compound; symmetry; system; theory; remark; result; measured
Pb₃ZnS₂Se₂; Cm; -; DFT-r2SCAN; -; "mass density 5.946 g/cm³; ⟨d_NN⟩ 2.571 angstrom; lattice parameter a 14.90 angstrom; b-axis length 4.077 angstrom; c-axis lattice parameter 9.722 angstrom; lattice angle β of the conventional cell 120.7 degrees"; -
BaCuRuAs₂; I-4m2; uniaxial strain ε = +1% along [001]; DFT-PBEsol; -; near-Fermi-level density of states (DOS, window half-width ≈ 0.2 eV) 0.738 states/eV per atom; -
IrPdGe; P63/mmc; -; DFT-PBEsol; -; near-Fermi-level density of states (DOS, window half-width ≈ 0.2 eV) 0.542 states/eV per atom; -
half-Heusler TiNiSn; -; -; MACE-MPA-0+D3(BJ) (machine-learned potential); -; "Hill-averaged shear modulus G_H 55.12 GPa; Hill-averaged Young's modulus 146.5 GPa; elastic constant C11 220.1 GPa; elastic constant C12 104.0 GPa; elastic constant C44 53.28 GPa; Poisson's ratio ν_H in the Hill approximation 0.329"; shear modulus 67.5 GPa (half-Heusler, isotropic polycrystal, printed as c44, RUS), Young's modulus 171.6 GPa, Poisson's ratio 0.271 (half-Heusler, polycrystal, RUS)
HfSnS4; P-3m1; -; PBE+D3(BJ); -; mean atomic volume 22.0 Å³/atom; -
MgAgCu; Imma; -; PET-OMAD-S (machine-learned potential); -; incompressibility 88 GPa; -
SrCaZr₂O₆; I-42m; constrained to the SrCaTi₂O₆ lattice; DFT-PBEsol; -; "⟨d_NN⟩ 2.056 angstrom; mean distance between the zirconium site and the 6 closest atoms 1.991 angstrom"; -
Cr₂ZrTiN₄; Pmm2; uniaxial strain ε = +1.5% along [010]; DFT-PBEsol; -; mean atomic volume 9.7 Å³/atom; -
MgZn₃S₄; Pm; uniaxial strain ε = +1.2% along [010]; DFT-PBEsol; -; "lattice parameter a 6.262 angstrom; b-axis length 3.879 angstrom; c-axis lattice parameter 6.628 angstrom; mass density 3.596 g/cm³; ⟨d_NN⟩ 2.333 angstrom; shortest S–X distance (X in the first shell) 2.303 angstrom"; -
Gd₂Au₂GaBi; P-6m2; -; PET-OMat-S (machine-learned potential); -; "Hill-averaged shear modulus G_H 28.56 GPa; Hill-averaged Young's modulus 74.22 GPa; elastic constant C11 129.6 GPa; elastic constant C12 69.11 GPa; elastic constant C13 42.16 GPa; elastic constant C33 57.27 GPa"; -
WReS4; P21/m; at 3 GPa; r2SCAN+D3(BJ); -; "maximum first-shell bond length around tungsten 2.747 angstrom; volumetric change -5.471 %"; -
TaSe₂; P6₃/mmc; -; rev-vdW-DF2; without LO-TO splitting; highest phonon wavenumber at q = 0 (without LO–TO splitting) 259 1/cm; -